Calculated properties

Task: estimate the HSE06+D3 result for hexagonal LuMnO$_3$ (space group P6$_3$cm).
Answer: V/N 11.7 Å³ per atom
Experimentally, it has a volume of 11.96 Å³/atom (293 K, diffraction).

Task: estimate the PBEsol result for pyrite-type NiS$_2$ (space group Pa$\bar{3}$).
Answer: shear modulus of a randomly oriented polycrystal 49.2 GPa, tensile modulus (isotropic) 130 GPa, isotropic transverse contraction ratio 0.321, elastic stiffness c11 172 GPa, elastic stiffness c12 96.3 GPa and elastic stiffness c13 96.3 GPa

Task: estimate the r²SCAN result for columbite CaNb$_2$O$_6$.
Answer: cohesive energy per atom 6.68 eV/atom

Q: What does PBE+U give for inverse spinel NiFe$_2$O$_4$ (space group Imma)?
A: The V/N is 10.8 Å³ per atom.

Q: What does MS2 give for natalyite (NaVSi$_2$O$_6$)?
A: The elastic stiffness c33 is 281 GPa, the elastic stiffness c44 is 66.5 GPa and the elastic stiffness c66 is 87.0 GPa.

Q: What does vdW-DF-cx give for AuCl$_3$ (space group P2$_1$/c)?
A: The unit-cell parameter a is 6.563 Å, the unit cell dimension b is 11.059 Å, the c is 6.418 Å and the β is 113.55 °.
When it is measured, a = 6.57, b = 11.04, c = 6.44 Å (X-ray cell quoted from Acta Cryst. 11, on the paper's own axes).

Task: estimate the HSE06 result for Sn$_4$As$_3$ (space group R$\bar{3}$m).
Answer: E$_f$ -0.03 eV/atom

Task: estimate the PBEsol, at 300 K with vibrations, on the crystal relaxed again in that result for bcc V.
Answer: V/N 13.1 Å³ per atom
Measurements on it find a volume of 13.94 Å³/atom (diffraction).

Q: What does r²SCAN+U+rVV10 give for CdCl2-type CoCl$_2$?
A: The unit-cell parameter a is 3.555 Å and the c is 17.177 Å.
Experiment gives CoCl2 (R-3m) a = 3.553, c = 17.39 Å (CdCl2 type).

Task: estimate the r²SCAN result for Heusler Ru2MnSi (space group Fm-3m).
Answer: cohesive energy per atom 5.69 eV/atom

Task: estimate the HSE06 result for D023 ZrAl$_3$ (space group I4/mmm).
Answer: V/N 17.2 Å³ per atom
As measured, it has a volume of 17.26 Å³/atom (diffraction).

Task: estimate the vdW-DF3-opt2 result for Cs2HfF6 (space group P-3m1).
Answer: unit-cell parameter a 6.349 Å and c 4.944 Å
Measurements on Cs2HfF6 (P-3m1) find a = 6.39, c = 5 Å (diffraction).